Calculated properties

formula & symmetry & system & theory & result & expt. \\
\hline
tetragonal Na3Cl2Br & I4/mmm & - & DFT-r2SCAN & a 4.042 angstrom; unit-cell parameter c 17.08 angstrom; density 2.615 g cm⁻³; average nearest-neighbor distance 2.790 angstrom; closest atom–atom distance 2.756 angstrom & - \\
In3GaAs2Sb2 & R3m & - & DFT-PBE & a 4.461 angstrom; unit-cell parameter c 43.74 angstrom & - \\
SiO2 & C2 & F substituting for O (site 5 of 5), 1 in 24 & DFT-PBEsol & a 6.867 angstrom; b-axis length 7.645 angstrom; unit-cell parameter c 6.664 angstrom; average distance from the dopant site to its 2 nearest neighbors 1.856 angstrom; relative variation of the volume per atom -1.662 % & - \\
monoclinic Al5B2P7 & Cm & In at the Al position (site 1 of 3), site fraction 1/10 & DFT-r2SCAN & a 6.472 angstrom; b-axis length 25.77 angstrom; unit-cell parameter c 3.664 angstrom; average distance from the dopant site to its 4 nearest neighbors 2.491 angstrom; relative variation of the volume per atom 1.555 % & - \\
triclinic MgH2MoO5 & P-1 & - & DFT-PBE & a 5.743 angstrom; b-axis length 5.866 angstrom; unit-cell parameter c 6.999 angstrom; density 3.050 g cm⁻³; average nearest-neighbor distance 1.542 angstrom; average distance d_avg from Mo to the 4 nearest atoms 1.780 angstrom & a = 5.662, b = 5.861, c = 6.869 Å (diffraction, on the paper's own axes) \\
SC16 gallium arsenide & - & Te at the As position, doped with 6.25% tellurium & DFT (LDA) & a 6.935 angstrom; average distance from the dopant site to its 4 nearest neighbors 2.699 angstrom; relative variation of the volume per atom 1.987 % & - \\
tetragonal Hf2ZrTiO8 & I-42m & La at the Zr position, site fraction 1/4 & DFT-PBE & a 5.085 angstrom; unit-cell parameter c 10.72 angstrom; average distance from the dopant site to its 8 nearest neighbors 2.437 angstrom; relative variation of the volume per atom 3.055 % & - \\
rhombohedral Zn3SO6 & R3 & Al at the Zn position (site 3 of 3), site fraction 1/12 & DFT-PBEsol & a 4.998 angstrom; unit-cell parameter c 13.70 angstrom; average distance from the dopant site to its 6 nearest neighbors 1.950 angstrom; relative variation of the volume per atom -1.567 % & - \\
cubic ordered Mg0.5Cd0.5Ag & Fm-3m & - & DFT-PBEsol & a 6.588 angstrom & a = 6.639 Å (diffraction) \\
rhombohedral ordered In0.4Ga0.6As & R3m & - & DFT-PBEsol & a 4.123 angstrom; unit-cell parameter c 50.65 angstrom; density 5.434 g cm⁻³; average nearest-neighbor distance 2.484 angstrom; closest atom–atom distance 2.443 angstrom & - \\
rhombohedral ordered Ge0.4Si0.6 & R3m & B at the Si position (site 5 of 6), doped with 5.56% boron & DFT-PBE & a 3.895 angstrom; unit-cell parameter c 47.83 angstrom; average distance from the dopant site to its 4 nearest neighbors 2.097 angstrom; relative variation of the volume per atom -3.058 % & - \\
rhombohedral Hf3Si3N8 & R3 & C at the N position (next to 3 Si), doped with 12.5% carbon & DFT-PBE & a 9.406 angstrom; unit-cell parameter c 6.685 angstrom; average distance from the dopant site to its 3 nearest neighbors 1.909 angstrom; relative variation of the volume per atom 2.258 % & - \\
In3Al2P5 & Cm & Ge substituting for P (site 4 of 5), 1 in 15 & DFT-PBE & a 7.065 angstrom; b-axis length 4.082 angstrom; unit-cell parameter c 17.01 angstrom; average distance from the dopant site to its 4 nearest neighbors 2.555 angstrom; relative variation of the volume per atom 0.863 % & - \\
monoclinic tantalum tetratelluride & C2/c & Bi at the Ta position, site fraction 1/6 & DFT-PBE & a 9.392 angstrom; b-axis length 9.426 angstrom; unit-cell parameter c 7.164 angstrom; average distance from the dopant site to its 8 nearest neighbors 3.172 angstrom; relative variation of the volume per atom 3.843 % & - \\
tetragonal YVAl6 & I4mm & - & DFT-PBEsol & a 3.994 angstrom; unit-cell parameter c 16.82 angstrom; density 3.734 g cm⁻³; average nearest-neighbor distance 2.754 angstrom; closest atom–atom distance 2.695 angstrom & - \\
tetragonal Zr4CoAu & I422 & - & DFT-PBE & a 6.672 angstrom; unit-cell parameter c 5.343 angstrom & - \\
monoclinic AgInCl4 & C2/m & - & PBE+D3(BJ) & a 11.84 angstrom; b-axis length 3.822 angstrom; unit-cell parameter c 6.820 angstrom; density 4.014 g cm⁻³; average nearest-neighbor distance 2.565 angstrom; lattice angle β of the conventional cell 102.3 degrees & - \\
Mg2TiGeO6 & R3 & - & DFT-PBEsol & a 5.018 angstrom; unit-cell parameter c 13.78 angstrom & - \\
hexagonal KNa4Ba & P-6m2 & - & DFT-PBEsol & a 7.196 angstrom; unit-cell parameter c 12.02 angstrom & - \\
reidite (zirconium silicate) & - & N at the O position, doped with 6.25% nitrogen & DFT-PBEsol & a 4.749 angstrom; unit-cell parameter c 10.49 angstrom; ⟨d_NN⟩ at the dopant site 1.731 angstrom; relative variation of the volume per atom 0.825 % & - \\
trigonal Hg2Zn2S3Se & P3m1 & - & DFT-PBE & a 4.074 angstrom; unit-cell parameter c 27.06 angstrom & - \\
monoclinic ordered Si0.5Ge0.5 & P2_1 & - & DFT-PBEsol & a 3.921 angstrom; b-axis length 12.89 angstrom; unit-cell parameter c 5.818 angstrom; density 3.625 g cm⁻³; average nearest-neighbor distance 2.381 angstrom; average distance d_avg from Ge to the 4 nearest atoms 2.433 angstrom & - \\
Pt3CuAl4 & R3 & - & DFT-r2SCAN & a 6.852 angstrom; unit-cell parameter c 8.417 angstrom & - \\
orthorhombic TiAl2N3 & Pmmn & - & DFT-PBEsol & a 2.893 angstrom; b-axis length 4.104 angstrom; unit-cell parameter c 8.805 angstrom; density 4.571 g cm⁻³; average nearest-neighbor distance 2.025 angstrom; closest atom–atom distance 2.009 angstrom & - \\
monoclinic Ge3Bi2Te6 & Cm & Al at the Ge position (site 2 of 3), site fraction 1/9 & rVV10 & a 7.504 angstrom; b-axis length 4.332 angstrom; unit-cell parameter c 21.96 angstrom; average distance from the dopant site to its 3 nearest neighbors 2.796 angstrom; relative variation of the volume per atom -0.510 % & - \\
hexagonal VWN2 & P-6m2 & Co at the vanadium position (site 1 of 2), doped with 11.1% cobalt & DFT-PBEsol & a 2.794 angstrom; unit-cell parameter c 16.47 angstrom; average distance from the dopant site to its 6 nearest neighbors 2.128 angstrom; relative variation of the volume per atom 0.029 % & - \\
monoclinic LiCu3Al4O8 & C2 & - & DFT-PBEsol & a 7.447 angstrom; b-axis length 7.562 angstrom; unit-cell parameter c 6.394 angstrom & - \\
titanium nitride & - & Cl at the N position, site fraction 1/16 & DFT-PBEsol & a 4.260 angstrom; average distance from the dopant site to its 6 nearest neighbors 2.361 angstrom; relative variation of the volume per atom 4.016 % & - \\
orthorhombic Ag3Zn3Ge2 & Pmm2 & - & DFT-PBE & a 4.689 angstrom; b-axis length 5.906 angstrom; unit-cell parameter c 4.978 angstrom & - \\
simple cubic Ge & Pm-3m & - & DFT-r2SCAN & a 2.679 angstrom & - \\
trigonal TaWS3Te & P3m1 & N at the S position (site 3 of 3), doped with 16.7% nitrogen & PBE+D3(BJ) & a 3.275 angstrom; unit-cell parameter c 12.10 angstrom; average distance from the dopant site to its 3 nearest neighbors 2.080 angstrom; relative variation of the volume per atom -4.280 % & - \\
monoclinic Pb6S5Se & P2/m & - & DFT-r2SCAN & a 7.357 angstrom; b-axis length 4.248 angstrom; unit-cell parameter c 10.41 angstrom & - \\